crystal & space group & system & functional & remark & electron affinity χ [eV] & lab value \\
\hline
CdGeN$_2$(11$\bar{2}$0) surface & R3m & 8.4 Å film & DFT (PBE) & - & 5.0 & - \\
Mo$_4$SeS$_5$Te$_2$ & - & ultrathin sheet & DFT (LDA) & doubtful & 4.1 & - \\
alpha-GeSe & - & ultrathin sheet, 1 layer & DFT (PBE) & - & 3.3 & GeSe (Pnma): electron affinity 4.27 eV (ionisation energy less the band gap) \\
chalcopyrite ZnGeP2 & I-42d & (110) surface, 9.7 Å film & DFT (LDA) & - & 4.8 & ZnGeP2 (I-42d): electron affinity 3.5 eV \\